rhombohedral BrFILa in R3m
functional: HSE06+D3
lowest optical phonon at the zone centre (negative if imaginary): 74.16 cm⁻¹

Rb<sub>2</sub>LiRhBr<sub>6</sub> in No. 164
functional: AM05
remark: doubtful
hole mass (harmonic mean over directions): 2.528 m_e

monoclinic dialuminum tritelluride (Al$_{2}$Te$_{3}$) in Cc, at 1 GPa
functional: DFT-r2SCAN
computed band gap: 1.81 eV
measured: Al2Te3 (hexagonal, P63mc) at ambient pressure: band gap 2.3 eV

trigonal Lu$_{5}$O$_{9}$Y in P31m
functional: DFT-PBEsol
elastic Debye temperature: 322.4 K

triclinic F$_{2}$O$_{3}$Te$_{2}$ in P-1
functional: r2SCAN+D3(BJ)
remark: doubtful
lattice constant a: 5.108 Å
measured: a = 5.153, b = 6.257, c = 6.888 Å (single crystal, single-crystal X-ray diffraction, on the paper's own axes)

tetragonal Se$_{2}$VZn in P-4m2
functional: rVV10+SOC
net moment: 0.00 μB per atom

SnZn3Se3Te in P3m1
functional: DFT (LDA)
volume: 25.1 Å³ per atom

K4SSe in C2/m
functional: r2SCAN+rVV10
energy of formation: -1.17 eV per atom

trigonal H$_{6}$IrNaPb in P3m1
functional: PET-OMAD-S (machine-learned potential)
volume: 11.2 Å³ per atom

tetragonal CoNbTi$_{4}$ in P4/mmm, +4.5% shear strain between [001] and [100]
functional: DFT-r2SCAN
density of states within about 0.2 eV of the Fermi level: 1.038 states/eV per atom
spin polarisation near the Fermi level: 2.37 %
largest spin moment on one atom: 1.187 μB
energy relative to the unstrained cell: 5.631 meV/atom
shear stress: 2.495 GPa

Mg2SeTe in P4/mmm, +2.25% shear strain between [100] and [001]
functional: DFT-PBEsol
computed band gap: 0.61 eV

trigonal Ga$_{2}$Si$_{2}$Y in P-3m1
functional: DFT-r2SCAN
resistivity at 300 K: 17.7 μΩ cm

Ta2Hf2MoP5 in P-6m2
functional: DFT-PBEsol
remark: without LO-TO splitting
top optical phonon: 409 cm⁻¹

orthorhombic SbTi$_{3}$ in Cmcm
functional: DFT-PBEsol
remark: without LO-TO splitting
top optical phonon: 284 cm⁻¹

tetragonal ordered Ba$_{0.5}$Sr$_{0.5}$F$_{2}$ in P4/mmm
functional: DFT-PBEsol
lowest optical phonon at the zone centre (negative if imaginary): 106.7 cm⁻¹
mean electronic relative permittivity: 2.357
long-wavelength refractive index (mean over directions): 1.535
birefringence (extraordinary less ordinary index): 0.002

tetragonal cesium metaniobate (CsNbO$_{3}$) in P4mm
functional: DFT-HSE06
computed band gap: 3.06 eV

orthorhombic Pb$_{2}$Zr in Cmcm
functional: DFT-r2SCAN
lowest optical phonon at the zone centre (negative if imaginary): 43.63 cm⁻¹

trigonal ordered ZnS$_{0.25}$Te$_{0.75}$ in P3m1
functional: DFT-r2SCAN
remark: without LO-TO splitting
top optical phonon: 305 cm⁻¹

M'-type gadolinium orthotantalate
functional: DFT-PBEsol
remark: without LO-TO splitting
top optical phonon: 792 cm⁻¹

tetragonal CuTeTl in P4/nmm
functional: r2SCAN+rVV10
lowest optical phonon at the zone centre (negative if imaginary): -33.29 cm⁻¹

tetragonal AgLu$_{2}$Pd in P4/mmm, +1% uniaxial strain along [110]
functional: DFT-r2SCAN
volume: 21.1 Å³ per atom

trigonal BGaInP$_{3}$ in P3m1, -0.5% biaxial strain in the (0001) plane
functional: DFT-PBEsol
volume: 18.6 Å³ per atom

monoclinic ordered Rb$_{0.5}$K$_{1.5}$ZnSe$_{2}$ in Cm
functional: r2SCAN+rVV10+SOC
volume: 29.5 Å³ per atom

monoclinic AlBIn$_{2}$NP$_{3}$ in Cm
functional: DFT-PBEsol
volume: 17.7 Å³ per atom